Simulation summary

Within SevenNet-l3i5 (machine-learned potential), Zn incorporated on the Ni sublattice (site 7 of 7) in IrNi7GeSi7 (Pm) (on 1 of 14 sublattice sites) is found to have a substitution energy of 1.12 eV.

Within r2SCAN meta-GGA, a neutral W-site vacancy in TiWB2 (Amm2) (relative to the pure elements, supercell of 28 atoms) is found to have a formation energy of 4.18 eV.

A neutral Cu-site vacancy in TiCuAl2 (P1) (relative to the pure elements, supercell of 36 atoms) was studied in r2SCAN meta-GGA, where its formation energy equals 1.27 eV.

Within DFT-LDA, Tl incorporated on the Hg sublattice in AgHg2BS4 (Pmn21) (on 1 of 8 sublattice sites) (remark: doubtful: it includes the strain energy of another functional's geometry) is found to have a substitution energy of 0.74 eV.

A (001) slab of Au2Ag8In (C2/m) (t_film = 6.2 Å) was studied in HISS, where its density of states within about 0.2 eV of the Fermi level equals 0.283 states/eV per atom.

yttrium disilicide (YSi2) (Fddd) was studied in GGA-PBEsol, where its volume equals 18.7 Å³ per atom. In the lab, YSi2 (P6/mmm) shows a volume of 17.71 Å³/atom (diffraction).

Within WC, GaScO3 (R3c) is found to have a formation energy of -2.74 eV per atom.

A (110) slab of SrMoF6 (I4/m) (t_film = 13.0 Å) was studied in BEEF-vdW (remark: doubtful: the average over energy may be far from the value at the Fermi level itself, and can even change the other way), where its density of states within about 0.2 eV of the Fermi level equals 1.129 states/eV per atom.

Within r2SCAN meta-GGA, a neutral P-site vacancy (next to 4 B) in AlB2P3 (Pmm2) (relative to the pure elements, supercell of 48 atoms) is found to have a formation energy of 5.06 eV.

A film, in (101) orientation, of Sr3Ca4 (around 9 Å thick, {710} surface in the parent cubic setting, substitutional La on the outermost Ca sites) was studied in r2SCAN meta-GGA, where its density of states within about 0.2 eV of the Fermi level equals 1.764 states/eV per atom.

MnFe2Co8Ni (Cmm2) was studied in HSE06 hybrid DFT, where its theoretical band gap equals 0.00 eV.

A film, in (010) orientation, of Sc7Rh2Se2 (approximately 14 Å thick, indexed in the ordered unit cell, with Co on the outermost Rh sites) was studied in HSE06 hybrid DFT, where its theoretical band gap equals 0.00 eV.

Within DFT-LDA, CoPt3Ni2Al6 (C2/m) (remark: not the ground state) is found to have a density of states within about 0.4 eV of the Fermi level of 0.467 states/eV per atom, a spin polarisation near the Fermi level of -5.55 % and a largest spin moment on one atom of 0.416 μB.

ordered BaTe0.75Se0.25 (Im-3m) was studied in r2SCAN meta-GGA, where its mean electron effective mass equals 0.31 electron masses.

Within r2SCAN meta-GGA, a (100) slab of AgCuAl2Se4 (I-42m) (t_film = 14.0 Å) is found to have an ionization potential of 5.69 eV.

N incorporated on the S sublattice (site 5 of 5) in ordered CdS0.625Te0.375 (Cm) (on 1 of 10 sublattice sites) was studied in HSE06 hybrid DFT, where its theoretical widest gap near the Fermi level equals 0.765 eV and its theoretical gap between filled and empty levels equals 0.000 eV.

Cu incorporated on the Co sublattice (12-fold site) in antiperovskite tetracobalt nitride (on 1 of 32 sublattice sites) was studied in GGA-PBEsol, where its lattice constant a equals 3.671 Å, its mean distance from the doped site to its 12 nearest neighbours equals 2.658 Å and its change in volume per atom equals 0.090 %.

Ce2SO3 (Pn-3m) was studied in r2SCAN meta-GGA, where its density equals 6.226 g/cm³, its mean distance to the nearest neighbour equals 2.499 Å, its lattice constant a equals 5.771 Å, its mean distance from O to its 4 nearest neighbours equals 2.499 Å and its mean distance from S to its 4 nearest neighbours equals 2.499 Å.

Ag2Au2As3PO8 (Pm) was studied in OFR2, where its theoretical band gap equals 0.24 eV.

LaZnSi (P63/mmc) was studied in r2SCAN meta-GGA, where its volume equals 22.5 Å³ per atom.

Within r2SCAN meta-GGA, the neutral B interstitial in MgGa5 (C2/m) (36-atom supercell) is found to have a density of states within about 0.4 eV of the Fermi level of 0.340 states/eV per atom.

Within rev-vdW-DF2, a (100) slab of beta-silver aluminum oxide (t_film = 13.4 Å) is found to have an ionization potential of 5.54 eV.

Within r2SCAN+rVV10, a (11-20) slab of SrCaCu2P2 (P-3m1) (t_film = 6.0 Å) is found to have an electron affinity of 3.30 eV.

Ba4LiCu2AgAs4 (Cm) was studied in GGA-PBEsol, where its formation energy equals -0.70 eV per atom.

A (110) film of NiFe (about 10 Å thick ({110} on the underlying cubic axes)) was studied in HSE12s, where its work function equals 3.90 eV.

Within GGA-PBEsol, MgZn2Hg2S3Se2 (C2) is found to have a mean electron effective mass of 0.09 electron masses.

Within r2SCAN meta-GGA, Ga incorporated on the Cr sublattice in Cr3Ge (Pm-3n) (on 1 of 24 sublattice sites) is found to have a lattice constant a of 4.564 Å, a mean distance from the doped site to its 14 nearest neighbours of 2.680 Å and a change in volume per atom of 1.137 %.

A (010) slab of cobalt phosphosulphide (CoPS) (P21/c) (t_film = 5.3 Å) was studied in SG4, where its electron affinity equals 4.74 eV.

Within HSE06 hybrid DFT, a (10-11) slab of strontium titanium oxide (SrTiO3) (R-3) (t_film = 17.8 Å) is found to have an electron affinity of 0.83 eV. Experimentally, SrTiO3 (Pm-3m) has an electron affinity of 3.9 eV.

Within GGA-PBEsol, W incorporated on the Mo sublattice in Ta7Mo (P4/mmm) (on 1 of 4 sublattice sites) is found to have a substitution energy of 0.12 eV.

Ba3SiS3O2 (Cmm2) was studied in PBEsol+D4, where its mean electronic relative permittivity equals 4.564 and its long-wavelength refractive index (mean over directions) equals 2.136.

W4Mn3Cr5Ge2Si2 (Fmm2) was studied in DFT-LDA, where its density of states within about 0.4 eV of the Fermi level equals 1.039 states/eV per atom, its spin polarisation near the Fermi level equals -10.33 % and its largest spin moment on one atom equals 0.905 μB.